wurtzite BP (+3% uniaxial strain parallel to [112̄0]) was studied in GFN1-xTB (tight binding), where its energy relative to the unstrained cell equals 10.83 meV/atom and its uniaxial stress, positive in tension equals 9.458 GPa.
La₂Ti₄PdRh₃ [Amm2] was studied in DFT-PBEsol (remark: doubtful: it relaxed to a cell whose proportions differ from the given one's by over 8%), where its formation energy equals -0.58 eV/atom.
Within hybrid DFT (HSE06), Ge₃SiO₈ [R3̄] (lattice fixed to that of Sn₃SiO₈) is found to have a computed smallest direct gap of 0.980 eV.
Within DFT-PBEsol, Sr₅Mg [P6̄2m] is found to have a formation energy of 0.03 eV/atom.
PbTi₂O₅ [Pmmn] (external pressure of 3 GPa) was studied in DFT-PBEsol, where its computed band gap equals 1.79 eV.
AuB [I4/mmm] (on the lattice of PtB) was studied in DFT-PBEsol (remark: without LO-TO splitting), where its highest zone-center phonon frequency equals 1004 cm-1.
MgO [P4₂/mnm] (-0.5% uniaxial strain parallel to [110]) was studied in DFT (r2SCAN) (remark: doubtful: differences from other cells or methods may come from unequal k-meshes, smearings or other settings), where its lowest optical phonon at the zone centre (negative if imaginary) equals 127.2 cm⁻¹.
Within DFT-PBEsol, WMoGe₄ [C2/m] (remark: without LO-TO splitting) is found to have a highest zone-center phonon frequency of 268 cm-1.
VFe₄AlSi₂ [R3̄m] (under biaxial strain of -1.5% in the (101̄0) plane) was studied in SevenNet-l3i5 (machine-learned potential), where its volume equals 11.0 Å³/atom.
IrRh3 [I4/mmm] was studied in DFT-PBEsol, where its density of states within about 0.2 eV of the Fermi level equals 1.153 states/eV per atom, its mean Fermi velocity equals 5.029 10⁵ m/s, its Drude plasma energy (mean over directions) equals 8.792 eV, its Drude plasma energy (in the basal plane) equals 8.967 eV, its Drude plasma energy (along c) equals 8.431 eV and its resistivity times mean free path, ρλ (mean over directions) equals 4.073 10⁻¹⁶ Ω m².
Within DFT-PBEsol, Cs₂SiCl₅I [I4mm] is found to have a volume of 31.4 Å³/atom.
Ta₂IrCo₃ [R3̄m] was studied in hybrid DFT (HSE06), where its density of states within about 0.2 eV of the Fermi level equals 0.488 states/eV per atom, its spin polarisation near the Fermi level equals -2.69 % and its largest spin moment on one atom equals 2.088 μB.
Within hybrid DFT (HSE06), Sc₃Co₂Ga [P4/mmm] (-2.4% uniaxial strain parallel to [001]) is found to have a lowest optical phonon at the zone centre (negative if imaginary) of 118.1 cm⁻¹.
Within PET-MAD-S 1.6 (machine-learned potential), TaNi [P4/nmm] (under biaxial strain of -0.75% in the (001) plane) (remark: without LO-TO splitting) is found to have a highest zone-center phonon frequency of 232 cm-1.
rhombohedral BN (+1% uniaxial strain parallel to [112̄0]) was studied in r2SCAN+rVV10 (remark: without LO-TO splitting), where its highest zone-center phonon frequency equals 1351 cm-1. In the lab, unstrained BN (rhombohedral, ABC stacking, R3m) shows a highest zone-centre phonon of 1366 cm⁻¹ (powder, Raman spectroscopy).
Within optB88-vdW, BaPdGe₃ [I4mm] is found to have a density of states within about 0.2 eV of the Fermi level of 0.411 states/eV per atom.
LaRuGeN [P4/nmm] was studied in DFT (r2SCAN), where its formation energy equals -0.91 eV/atom.
Within hybrid DFT (HSE06), Sr₂CdO₃ [I4/mmm] (external pressure of 8 GPa) is found to have a computed band gap of 3.13 eV.
NaYSSe [R3m] was studied in DFT-PBEsol, where its static dielectric constant equals 13.7.
Within DFT-PBEsol, RbTlTeSe₄ [Cm] (lattice fixed to that of KTlTeSe₄) (remark: doubtful) is found to have a static dielectric constant of 28.6.
Within hybrid DFT (HSE06), Mg3ZnS3Te [R3m] is found to have a computed smallest direct gap of 2.762 eV.
Cu2GeS3 [Imm2] was studied in optPBE-vdW, where its volume equals 19.3 Å³/atom.
Within DFT (r2SCAN), LaAu₄ZnIn [I4̄m2] (lattice fixed to that of SrAu₄ZnIn) is found to have a density of states within about 0.2 eV of the Fermi level of 0.358 states/eV per atom.
CsK2Ag3Sb2 [R-3m] was studied in PET-OMat-S+D3(BJ) (machine-learned potential), where its bulk modulus equals 20 GPa.
YCuAu4 [R3m] was studied in HSEsol, where its computed band gap equals 0.00 eV.
zinc-blende GaN [F4̄3m] (+0.75% uniaxial strain parallel to [111]) was studied in DFT (r2SCAN), where its lattice constant a equals 4.514 Å, its density equals 6.048 g/cm³, its mean distance to the nearest neighbour equals 1.953 Å, its shortest distance from Ga to its first shell of neighbours equals 1.953 Å, its longest distance from Ga to its first shell of neighbours equals 1.959 Å and its mean transverse strain equals -0.128 %. In experiments on unstrained GaN (zincblende, F-43m), the density is 6.095 g/cm³. In experiments on unstrained GaN (β, F-43m), a = 4.52 Å.
LiHfPtGa [F4̄3m] was studied in DFT (LDA), where its hole mass (harmonic mean over directions) equals 0.652 m_e.
Ca₃In₂Al [P4/mmm] was studied in BEEF-vdW, where its formation energy equals -0.36 eV/atom.
Within DFT (r2SCAN), Li₂ZnScInSe₄S [Cm] is found to have a mean distance from In to its 4 nearest neighbours of 2.601 Å and a mean distance from Sc to its 4 nearest neighbours of 2.536 Å.
Within DFT-PBEsol, Ag₂In₂SnSb [P4̄m2] is found to have a bulk modulus of 64 GPa.
Fe₃Al₂Si [P3̄m1] was studied in LDA (VWN), where its density of states within about 0.2 eV of the Fermi level equals 1.003 states/eV per atom and its largest spin moment on one atom equals 0.000 μB.
Li₂CN₂ [R3̄m] was studied in HSE06+BSE, where its binding energy of the lowest direct exciton equals 1.353 eV and its refractive index at 589 nm with excitons equals 1.881.